* ordered Cd0.25Zn0.75Se [P-43m, No. 215]: r2SCAN+rVV10 volume 23.9 Å3/atom
* CuGa3Ti5 [P6_3/mcm, No. 193]: DFT-r2SCAN volume 15.6 Å3/atom
* Au5Ba2Zn3 [Ibam, No. 72]: DFT-r2SCAN volume 23.1 Å3/atom
* Ho2Rh3Sn5 [Cmc2_1, No. 36]: DFT-r2SCAN volume 20.8 Å3/atom
* BaTe4Y2 [Pnma, No. 62]: r2SCAN+rVV10 volume 35.3 Å3/atom [measured: volume = 34.95 Å³/atom (diffraction)]
* GeRh7 [Cmmm, No. 65]: DFT-r2SCAN volume 13.8 Å3/atom
* Tb5As4S [I4/m]: DFT-r2SCAN volume 24.1 Å3/atom
* C2MoTi [R-3m, No. 166]: DFT-r2SCAN volume 10.2 Å3/atom
* Ac2CaGe2 [P4/mbm, No. 127]: r2SCAN+rVV10 volume 30.4 Å3/atom
* Cu2MnTe4Zn [I-42m, No. 121]: DFT-r2SCAN volume 27.2 Å3/atom
* tetragonal BMo: DFT-PBEsol volume 10.2 Å3/atom [measured: volume = 10.23 Å³/atom (diffraction)]
* Ba5Cr5O14 [P-3m1, No. 164]: DFT-r2SCAN volume 14.2 Å3/atom
* Br6LaNaSr [P3, No. 143]: DFT-HSE06 volume 29.5 Å3/atom
* AsInS3 [Cmc2_1, No. 36]: HSEsol volume 21.9 Å3/atom
* C3Sc4 [I-43d, No. 220]: DFT-r2SCAN volume 13.3 Å3/atom
* CaTe4Y2 [P2/m, No. 10]: DFT-HSE06 volume 34.8 Å3/atom